DFT results

| crystal | space group | functional | result |
|---|---|---|---|
| Sm$_2$O$_3$ (samaria) | Cmc2$_1$ | the Hubbard-I limit (on PBEsol, with multiplets scaled to measurement) | f-ion oxidation state (Hubbard-I) 3; valence-band-to-f charge-transfer energy in the Hubbard-I approximation 4.4 eV |
| UOSe | P4/nmm | the Hubbard-I limit (on PBEsol, with multiplets scaled as the lanthanides' are) | f-ion oxidation state (Hubbard-I) 4; valence-band-to-f charge-transfer energy in the Hubbard-I approximation 1.4 eV |
| ZrCeSb | P4/nmm | the Hubbard-I limit (on PBEsol, with multiplets scaled to measurement) | f-ion oxidation state (Hubbard-I) 3; valence-band-to-f charge-transfer energy in the Hubbard-I approximation 3.5 eV |
| Bi$_4$Sm$_2$O$_9$ | P2$_1$2$_1$2 | the Hubbard-I limit (on PBEsol, with multiplets scaled to measurement) | f-ion oxidation state (Hubbard-I) 3; valence-band-to-f charge-transfer energy in the Hubbard-I approximation 4.2 eV |
| EuMg2 | P63/mmc | the Hubbard-I limit (on PBEsol, with multiplets scaled to measurement) | f-ion oxidation state (Hubbard-I) 2 |
| rock-salt neptunium arsenide | - | the Hubbard-I limit (on PBEsol, with multiplets scaled as the lanthanides' are) | f-ion oxidation state (Hubbard-I) 3; valence-band-to-f charge-transfer energy in the Hubbard-I approximation 4.4 eV |
| NiCeSi | I4$_1$md | the Hubbard-I limit (on PBEsol, with multiplets scaled to measurement) | f-ion oxidation state (Hubbard-I) 3; valence-band-to-f charge-transfer energy in the Hubbard-I approximation 4.4 eV |